Simulation summary

Compound, Symmetry, System, Theory, Remark, Result, expt.
Pd5GeP, "P4/mmm, tetragonal", -, SevenNet-0 (machine-learned potential), -, lowest zone-center optical phonon frequency (negative if imaginary) 47.31 1/cm, -
AlHg3La, "I4mm, tetragonal", -, HSE06, -, C33 106.7 GPa; C44 36.69 GPa; ν (Hill average) 0.293; longitudinal acoustic velocity (polycrystalline average) 3.288 km/s; aggregate shear-wave velocity VS 1.779 km/s; θD from elastic constants 204.4 K, -
Ag2HgSnS2Se2, Fmm2, +1.2% biaxial strain in the (001) plane, PBEsol, without LO-TO splitting, top zone-centre optical mode 301 1/cm, -
Ca3GeO, "Imma, orthorhombic", -, SG4, -, atomic volume 20.6 Å3/atom, Ca3GeO (Pm-3m): volume 21.14 Å³/atom (diffraction)
CdInPTe, R3m, -, LDA, -, formation enthalpy -0.22 eV per atom, -
Sn4RuIr3La2Ca2, "Fmm2, orthorhombic", -, PBEsol, -, N(E) within ~0.4 eV of EF 0.588 states/eV per atom; VRH shear modulus G 34.17 GPa; E_VRH 89.19 GPa; frequency of the highest optical mode at Γ in the computed cell 216.2 1/cm; mixing energy relative to CaLaRu2Sn2 and CaLaIr2Sn2 in the P4mm structure -2.442 meV per atom; ν (Hill average) 0.305, -
KZrSbO5, C2/c, -, LDA, -, calculated band-gap energy 1.83 eV, -
Zn3Pt2Sr, "P6/mmm, hexagonal", -, r²SCAN, -, lattice parameter along the a axis 5.584 Å; cell parameter along the c axis 4.077 Å; D_calc 10.17 g cm⁻³; mean NN distance 2.703 Å, -